Simulation summary

r2SCAN predicts that ordered ZnGeP<sub>0.5</sub>As<sub>1.5</sub> (space group P1, #1) (C2-type ordering) has a lattice constant a of 5.606 Å, a lattice constant b of 5.626 Å, a lattice constant c of 6.805 Å, a density of 5.054 g/cm³ and a mean distance to the nearest neighbour of 2.386 Å.

MS0 gives ThOI<sub>2</sub> (space group R3m, #160) a theoretical band gap of 1.88 eV.

PBEsol predicts that Ga<sub>4</sub>BPAs<sub>4</sub> (space group Imm2, #44) has a volume of 20.2 Å³ per atom.

PET-OMat-S (machine-learned potential) gives EuGe2-type BaSi<sub>2</sub> ((11-20) plane strained biaxially by +1.5%) a volume of 26.3 Å³ per atom. Measurements on unstrained BaSi2 (P-3m1) find a volume of 25.20 Å³/atom (diffraction).

LDA gives Ni3Te4 (space group R-3m) (remark: doubtful: it includes the strain energy of another functional's geometry) a formation energy of -0.02 eV per atom.

LDA predicts that BaPtTeS<sub>6</sub> (space group P-31m, #162) (remark: doubtful: it includes the strain energy of another functional's geometry) has an energy relative to the P312 order of 74.48 meV/atom.

PBEsol gives B-Ta<sub>2</sub>O<sub>5</sub> ((001) plane strained biaxially by +1%) a volume of 12.1 Å³ per atom. In the lab, unstrained Ta2O5 (Pmmm) shows a volume of 12.73 Å³/atom (diffraction).

N12 predicts that Ta<sub>2</sub>Nb<sub>4</sub>FeIr (space group Pm, #6) has a theoretical band gap of 0.00 eV.

r2SCAN+D3(BJ) gives Hf<sub>2</sub>Sn<sub>3</sub>Te<sub>10</sub> (space group P-3m1, #164) ((0001) plane strained biaxially by +2%) a theoretical band gap of 0.00 eV.

PBEsol+DMFT predicts that Mn5B2 (space group C2/c) (+3% uniaxial strain along [010], other dimensions held) has a largest lasting moment of a d shell in the paramagnet of 0.998 μB, a largest instantaneous moment of a d shell of 2.237 μB and a mass enhancement of the quasiparticles of 1.955.

r2SCAN gives Ni<sub>4</sub>Au<sub>3</sub> (space group I4/mmm, #139) (without spin polarization) a volume of 13.5 Å³ per atom.

r2SCAN predicts that Cu<sub>2</sub>SnBi (space group P-3m1, #164) (P-3m1 site ordering, fraction of unlike pairs = 50%) has a theoretical band gap of 0.00 eV.